DFT results

According to PBEsol, orthorhombic Nb$_3$P$_4$Ta in #25 has a ρ$_{calc}$ of 7.577 g/cm³, an average nearest-neighbor distance of 2.483 angstrom, a cell parameter a of 3.508 angstrom, a lattice constant b of 11.49 angstrom, a c lattice constant of 6.344 angstrom and a ⟨d⟩ from the P site to its 6 NNs of 2.539 angstrom.
According to r2SCAN, tetragonal CaGaO$_6$SbSr in #82 has a ρ$_{calc}$ of 5.793 g/cm³, an average nearest-neighbor distance of 2.083 angstrom, a cell parameter a of 5.468 angstrom, a c lattice constant of 7.962 angstrom and a ⟨d⟩ from the Sb site to its 6 NNs of 1.978 angstrom.
At the PBEsol level, cubic AgBa$_2$Sb in #225 (+1.5% (001) biaxial strain) shows a ρ$_{calc}$ of 5.933 g/cm³, an average nearest-neighbor distance of 3.579 angstrom, a shortest center-to-vertex distance in the Sb coordination polyhedron of 3.579 angstrom, a d$_{max}$ from Sb to its first coordination shell of 3.579 angstrom and a relative change in the (001) interplanar spacing of -0.936 %.
According to PBEsol, cubic Ga$_3$InSb$_4$ in #215 has a ρ$_{calc}$ of 5.598 g/cm³, an average nearest-neighbor distance of 2.680 angstrom, a cell parameter a of 6.219 angstrom and a ⟨d⟩ from the Sb site to its 4 NNs of 2.694 angstrom.
According to PBEsol, orthorhombic Cd$_2$SSe in #31 has a ρ$_{calc}$ of 5.268 g/cm³ and an average nearest-neighbor distance of 2.552 angstrom.
According to PBEsol, Ge2BiSb3Se8 in C222 has a ρ$_{calc}$ of 6.223 g/cm³, an average nearest-neighbor distance of 2.781 angstrom, a cell parameter a of 8.023 angstrom, a lattice constant b of 11.21 angstrom, a c lattice constant of 8.018 angstrom and an average Se-site bond length (first coordination sphere) of 2.830 angstrom.
According to LDA, cubic Ba$_2$LaS$_6$Sb in #225 has a ρ$_{calc}$ of 4.556 g/cm³, an average nearest-neighbor distance of 2.688 angstrom, a cell parameter a of 10.20 angstrom and a ⟨d⟩ from the La site to its 6 NNs of 2.672 angstrom.
At the PBEsol level, monoclinic InN$_3$Sc$_2$ in #12 (C2/m ordering, 39% unlike pairs) shows a ρ$_{calc}$ of 5.851 g/cm³, an average nearest-neighbor distance of 2.223 angstrom, a cell parameter a of 10.62 angstrom, a lattice constant b of 3.211 angstrom, a c lattice constant of 9.113 angstrom and a ∠(a, c) of the conventional cell of 115.7 deg.
At the r²SCAN+rVV10 level, trigonal Se$_4$WZr in #156 shows a ρ$_{calc}$ of 7.053 g/cm³, an average nearest-neighbor distance of 2.615 angstrom, a cell parameter a of 3.579 angstrom, a c lattice constant of 12.54 angstrom and a ⟨d⟩ from the Zr site to its 6 NNs of 2.653 angstrom.
Measurements on NiSi (B31 (MnP type), Pnma) find a density of 5.86 g/cm³. At the LDA level, NiSi in P4/mmm shows a ρ$_{calc}$ of 6.688 g/cm³, an average nearest-neighbor distance of 2.434 angstrom, a cell parameter a of 2.597 angstrom, a c lattice constant of 3.195 angstrom and a ⟨d⟩ from the Ni site to its 12 NNs of 2.488 angstrom.
Measurements on Rb2PtF6 (P-3m1) find a = 5.954, c = 4.805 Å (298 K, powder X-ray diffraction). At the PBE level, Rb2PtF6 in P-3m1 shows a ρ$_{calc}$ of 4.971 g/cm³, an average nearest-neighbor distance of 2.213 angstrom, a cell parameter a of 6.092 angstrom, a c lattice constant of 4.989 angstrom and a ⟨d⟩ from the Rb site to its 12 NNs of 3.091 angstrom.
According to PBEsol, Cd3Cu3S5Se in Cm has a ρ$_{calc}$ of 5.051 g/cm³, an average nearest-neighbor distance of 2.323 angstrom, a cell parameter a of 19.55 angstrom, a lattice constant b of 3.853 angstrom, a c lattice constant of 6.751 angstrom and a ∠(a, c) of the conventional cell of 97.27 deg.
According to PBEsol, orthorhombic Al$_4$CoNi$_2$Ti in #47 has a ρ$_{calc}$ of 5.403 g/cm³, an average nearest-neighbor distance of 2.500 angstrom, a cell parameter a of 2.896 angstrom, a lattice constant b of 5.862 angstrom, a c lattice constant of 6.012 angstrom and a ⟨d⟩ from the Ti site to its 8 NNs of 2.656 angstrom.
According to PBE, tetragonal CN$_4$Zr$_5$ in #87 has a ρ$_{calc}$ of 7.071 g/cm³, an average nearest-neighbor distance of 2.296 angstrom, a cell parameter a of 7.302 angstrom, a c lattice constant of 4.618 angstrom and a ⟨d⟩ from the Zr site to its 6 NNs of 2.309 angstrom.
When CaSi2 (C12, R-3m) is measured, the density is 2.5 g/cm³. According to PBEsol, AlB2-type CaSi$_2$ in #191 has a ρ$_{calc}$ of 2.691 g/cm³, an average nearest-neighbor distance of 2.603 angstrom, a cell parameter a of 4.047 angstrom, a c lattice constant of 4.187 angstrom and a ⟨d⟩ from the Ca site to its 12 NNs of 3.137 angstrom.
According to PBE, monoclinic MoNb$_2$O$_8$W in #12 has a ρ$_{calc}$ of 7.065 g/cm³, an average nearest-neighbor distance of 2.007 angstrom, a cell parameter a of 9.937 angstrom, a lattice constant b of 5.647 angstrom, a c lattice constant of 4.973 angstrom and a ∠(a, c) of the conventional cell of 90.34 deg.
At the r2SCAN level, orthorhombic C$_3$NbSiV$_3$ in #71 shows a ρ$_{calc}$ of 5.827 g/cm³, an average nearest-neighbor distance of 2.099 angstrom, a cell parameter a of 4.458 angstrom, a lattice constant b of 4.562 angstrom, a c lattice constant of 8.684 angstrom and a ⟨d⟩ from the V site to its 6 NNs of 2.225 angstrom.
At the PBEsol level, orthorhombic AsF$_4$In in #65 shows a ρ$_{calc}$ of 4.067 g/cm³, an average nearest-neighbor distance of 2.141 angstrom, a cell parameter a of 8.081 angstrom, a lattice constant b of 8.146 angstrom, a c lattice constant of 3.296 angstrom and a ⟨d⟩ from the In site to its 6 NNs of 2.675 angstrom.
According to PBE, monoclinic N$_8$Sb$_3$V$_3$ in #6 has a ρ$_{calc}$ of 4.348 g/cm³, an average nearest-neighbor distance of 1.881 angstrom, a cell parameter a of 7.930 angstrom, a lattice constant b of 3.223 angstrom, a c lattice constant of 9.433 angstrom and a ∠(a, c) of the conventional cell of 93.52 deg.
According to r2SCAN, rhombohedral MoNbSi$_2$ in #166 has a ρ$_{calc}$ of 6.279 g/cm³, an average nearest-neighbor distance of 2.514 angstrom, a cell parameter a of 3.614 angstrom, a c lattice constant of 17.19 angstrom and a ⟨d⟩ from the Mo site to its 6 NNs of 2.496 angstrom.
In experiments on CdO3Si (phase not stated), the density is 4.928 g/cm³. At the r2SCAN level, monoclinic CdO$_3$Si in #8 shows a ρ$_{calc}$ of 5.253 g/cm³, an average nearest-neighbor distance of 1.798 angstrom, a cell parameter a of 13.33 angstrom, a lattice constant b of 2.786 angstrom, a c lattice constant of 6.722 angstrom and a ∠(a, c) of the conventional cell of 107.2 deg.
When F2Mg (P42/mnm) is measured, the density is 3.177 g/cm³ (sellaite, X-ray) and a = 4.621, c = 3.052 Å (rutile). According to LDA, rutile F$_2$Mg (initial symmetry Pnnm) has a ρ$_{calc}$ of 3.321 g/cm³, an average nearest-neighbor distance of 1.949 angstrom, a cell parameter a of 4.549 angstrom, a c lattice constant of 3.011 angstrom and a minimum Mg–neighbor distance d$_{min}$ of 1.949 angstrom.
At the PBEsol level, rhombohedral LaNaS$_2$ in #166 shows a ρ$_{calc}$ of 3.790 g/cm³, an average nearest-neighbor distance of 2.890 angstrom, a cell parameter a of 4.185 angstrom, a c lattice constant of 19.59 angstrom and a minimum La–neighbor distance d$_{min}$ of 2.863 angstrom.
At the PBEsol level, orthorhombic Al$_2$AsSb in #31 shows a ρ$_{calc}$ of 4.010 g/cm³, a cell parameter a of 4.192 angstrom, a c lattice constant of 5.896 angstrom and a ⟨d⟩ from the Al site to its 4 NNs of 2.567 angstrom.